Calculated properties

[PBEsol] cubic VTaK2O6 in No. 225: bulk modulus = 195 GPa
[PBEsol] tetragonal Bi2MnSr in No. 119, +1.5% uniaxial strain along [110]: volume = 28.5 Å³/atom; vs experimental value: unstrained Bi2MnSr (I4/mmm): volume = 30.32 Å³/atom (diffraction)
[PET-OMat-S (machine-learned potential)] tetragonal PbMn6Ge in No. 123 (remark: not the ground state): energy of formation = 0.18 eV/atom
[MS2] zinc-blende Si0.5Ge0.5, +1.6% biaxial strain in the (110) plane: theoretical band gap = 0.83 eV; vs experimental value: Si0.5Ge0.5 (alloy, amorphous): optical gap = 1.45 eV (film, hydrogenated a-Si,Ge:H, about 50 at.% Ge, glow discharge, Tauc plot)
[PBEsol] Zn4SeTe3 in Pmm2 (remark: doubtful): static permittivity = 11.6
[PBE] TaMo3S8 in Pmm2, -2.4% uniaxial strain along [001], other dimensions held: density of states within about 0.4 eV of the Fermi level = 0.230 states/eV per atom
[PBE] monoclinic Ru4Ni3 in No. 12: density = 10.93 g/cm³, mean distance to the nearest neighbour = 2.580 Å, lattice constant a = 8.287 Å, lattice constant b = 3.667 Å, lattice constant c = 5.845 Å, β of the conventional cell = 96.95 °
[PBEsol] orthorhombic AlGa2As3 in No. 44, +4.5% biaxial strain in the (001) plane (remark: doubtful: the gap is so narrow that the bands may be inverted): mean electron mass = 0.03 m_e